Simulation summary

Q: What does PBE give for C_N (site 3 of 6) in AlGa₂N₃ (space group Cm, no. 8) (1 out of 18)?
A: The lattice parameter along the a axis is 11.78 Å, the b lattice parameter is 3.186 Å, the c-axis length is 7.603 Å, the average distance from the dopant site to its 4 nearest neighbors is 1.970 Å and the relative change in volume per atom is 0.773 %.

Q: What does r²SCAN give for In₄PAs₃ (space group R3m, no. 160)?
A: The lattice parameter along the a axis is 4.284 Å and the c-axis length is 41.95 Å.

Q: What does PBE give for In_Ga (site 2 of 2) in Al₂GaAs₃ (space group P3m1, no. 156) (1 out of 8)?
A: The lattice parameter along the a axis is 4.066 Å, the c-axis length is 20.05 Å, the average distance from the dopant site to its 4 nearest neighbors is 2.612 Å and the relative change in volume per atom is 0.863 %.

Q: What does PBE give for ZnCdO₂ (space group R3m, no. 160)?
A: The lattice parameter along the a axis is 3.421 Å, the c-axis length is 17.21 Å, the ρ is 5.991 g/cm3, the mean nearest-neighbour (NN) spacing is 2.046 Å and the min. internuclear distance is 1.964 Å.

Experimentally, NdKO2 (R-3m) has a = 3.59, c = 18.65 Å (α-NaFeO2 type, X-ray powder diffraction) and a density of 5.16 g/cm³ (α-NaFeO2 type, X-ray density).
Task: estimate the PBE result for NdKO₂ (space group R3̄m, no. 166).
Answer: lattice parameter along the a axis 3.625 Å, c-axis length 18.79 Å, ρ 5.018 g/cm3, mean nearest-neighbour (NN) spacing 2.517 Å and min. internuclear distance 2.403 Å

Task: estimate the PBE result for Ga₃InO₆ (space group Cm, no. 8).
Answer: lattice parameter along the a axis 12.80 Å, b lattice parameter 3.173 Å, c-axis length 6.004 Å and conventional unit-cell parameter β 102.9 °

Q: What does PBEsol give for SnGeS4 (space group I-4)?
A: The lattice parameter along the a axis is 5.692 Å, the c-axis length is 9.419 Å, the ρ is 3.478 g/cm3, the mean nearest-neighbour (NN) spacing is 2.262 Å and the average distance from S to its 2 nearest neighbors is 2.324 Å.

Q: What does r²SCAN give for H_O (next to 1 Ge and 2 Sn) in SnGeO₄ (space group P2/c, no. 13) (1 out of 16)?
A: The lattice parameter along the a axis is 4.610 Å, the b lattice parameter is 5.574 Å, the c-axis length is 4.988 Å, the average distance from the dopant site to its 3 nearest neighbors is 2.092 Å and the relative change in volume per atom is 2.236 %.

Task: estimate the PBEsol result for MgMn4O6 (space group P-1).
Answer: lattice parameter along the a axis 4.962 Å, b lattice parameter 5.254 Å and c-axis length 5.680 Å

Task: estimate the PBE result for CoFe₂ (space group Fmmm, no. 69).
Answer: lattice parameter along the a axis 2.833 Å, b lattice parameter 4.035 Å, c-axis length 12.05 Å, ρ 8.227 g/cm3, mean nearest-neighbour (NN) spacing 2.449 Å and min. internuclear distance 2.449 Å

Experiment gives HfS2 (P-3m1) a = 3.635 Å (CdI2 type).
Task: estimate the PBE+D3(BJ) result for CdI2-type HfS₂.
Answer: lattice parameter along the a axis 3.606 Å and c-axis length 5.768 Å

Task: estimate the PBE result for an atomically thin sheet of ZrTe₅.
Answer: lattice parameter along the a axis 4.060 Å, b lattice parameter 13.79 Å and thickness between the outermost atoms 5.396 Å

Q: What does r²SCAN give for Sb_Se in wurtzite CdSe (space group P6₃mc, no. 186) (12.5% Sb-doped)?
A: The lattice parameter along the a axis is 4.338 Å, the c-axis length is 7.255 Å, the average distance from the dopant site to its 4 nearest neighbors is 2.761 Å and the relative change in volume per atom is 2.151 %.

Task: estimate the PBE result for Nb_Hf in HfZr₂SiO₈ (space group Cmmm, no. 65) (1 out of 4).
Answer: lattice parameter along the a axis 6.672 Å, b lattice parameter 6.677 Å, c-axis length 6.262 Å, average distance from the dopant site to its 6 nearest neighbors 2.082 Å and relative change in volume per atom -0.354 %

Q: What does PBE give for Cd_Ag (site 3 of 3) in dyscrasite (Ag₃Sb) (space group Pmm2, no. 25) (4.17% Cd-doped)?
A: The lattice parameter along the a axis is 3.258 Å, the b lattice parameter is 4.766 Å, the c-axis length is 5.234 Å, the average distance from the dopant site to its 12 nearest neighbors is 3.093 Å and the relative change in volume per atom is 0.813 %.

Task: estimate the PBE result for GaIn₃P₄ (space group R3m, no. 160).
Answer: lattice parameter along the a axis 4.136 Å and c-axis length 40.57 Å

Q: What does PBE give for Al substituting for Si (site 1 of 5) in SnSi5C3Ge3 (space group P3m1) (20% Al)?
A: The lattice parameter along the a axis is 3.545 Å, the c-axis length is 18.48 Å, the mean distance between the dopant and the closest atom is 1.989 Å and the relative change in volume per atom is -0.049 %.

Task: estimate the r²SCAN result for Mg_Cr in CrNaSe₂ (space group R3̄m, no. 166) (25% Mg-doped).
Answer: lattice parameter along the a axis 3.759 Å, c-axis length 20.66 Å, average distance from the dopant site to its 6 nearest neighbors 2.672 Å and relative change in volume per atom 1.713 %

Task: estimate the r²SCAN result for Zn₃SSe₂ (space group P3m1, no. 156).
Answer: lattice parameter along the a axis 3.942 Å and c-axis length 9.652 Å

Q: What does r²SCAN give for P_Si (site 3 of 3) in GeSi₃ (space group Pmma, no. 51) (1 out of 24)?
A: The lattice parameter along the a axis is 3.875 Å, the b lattice parameter is 3.912 Å, the c-axis length is 10.84 Å, the average distance from the dopant site to its 4 nearest neighbors is 2.343 Å and the relative change in volume per atom is -0.767 %.

Q: What does PBEsol give for Ta3W4Mo (space group Pmm2)?
A: The lattice parameter along the a axis is 5.109 Å, the b lattice parameter is 5.130 Å and the c-axis length is 5.073 Å.

Task: estimate the r²SCAN result for Ba_K in tetragonal perovskite NbKO₃ (1 out of 8).
Answer: lattice parameter along the a axis 4.010 Å, c-axis length 4.010 Å, average distance from the dopant site to its 12 nearest neighbors 2.818 Å and relative change in volume per atom -0.651 %

Q: What does PBEsol give for Cd_Li in LiNa₃I₄ (space group P4̄3m, no. 215) (1 out of 4)?
A: The lattice parameter along the a axis is 6.926 Å, the average distance from the dopant site to its 4 nearest neighbors is 3.100 Å and the relative change in volume per atom is 2.216 %.

Q: What does PBEsol give for GaIn₃As₂Sb₂ (space group Pmm2, no. 25)?
A: The lattice parameter along the a axis is 4.374 Å, the b lattice parameter is 8.810 Å, the c-axis length is 6.201 Å, the ρ is 5.612 g/cm3, the mean nearest-neighbour (NN) spacing is 2.622 Å and the average distance from In to its 4 nearest neighbors is 2.723 Å.

Q: What does PBE give for Sb_Sn in SnMg₂GeO₆ (space group R3, no. 146) (1 out of 4)?
A: The lattice parameter along the a axis is 5.205 Å, the c-axis length is 14.02 Å, the average distance from the dopant site to its 6 nearest neighbors is 2.150 Å and the relative change in volume per atom is 0.777 %.

Q: What does PBE give for GaAlSbBi (space group P3m1) (under +0.75% of biaxial strain in the (0001) plane (on the ordered crystal's own axes))?
A: The lattice parameter along the a axis is 4.494 Å and the c-axis length is 7.334 Å.

Q: What does PBEsol give for Ti₂ZrHf₃N₆ (space group P2/m, no. 10)?
A: The lattice parameter along the a axis is 5.432 Å, the b lattice parameter is 3.128 Å and the c-axis length is 7.662 Å.

Experimentally, RuMn2Si (F-43m) has a = 5.826 Å.
Task: estimate the PBEsol result for inverse Heusler RuMn₂Si (remark: doubtful).
Answer: lattice parameter along the a axis 5.717 Å

Q: What does PBE+D3(BJ) give for S_Se in BiSbSeTe₂ (space group R3m, no. 160) (1 out of 7)?
A: The lattice parameter along the a axis is 4.241 Å, the c-axis length is 29.60 Å, the average distance from the dopant site to its 6 nearest neighbors is 2.981 Å and the relative change in volume per atom is -0.407 %.

Q: What does PBEsol give for S_Se in TaCu₃Se₄ (space group P4̄3m, no. 215) (1 out of 16)?
A: The lattice parameter along the a axis is 5.584 Å, the average distance from the dopant site to its 4 nearest neighbors is 2.310 Å and the relative change in volume per atom is -0.533 %.

Task: estimate the PBE result for NbTaLi₂O₆ (space group R3̄, no. 148).
Answer: lattice parameter along the a axis 5.210 Å and c-axis length 13.85 Å

Q: What does PBE give for InAs (space group Imm2, no. 44) (+2.25% biaxial strain in the (110) plane)?
A: The lattice parameter along the a axis is 4.319 Å, the b lattice parameter is 4.463 Å and the c-axis length is 6.312 Å.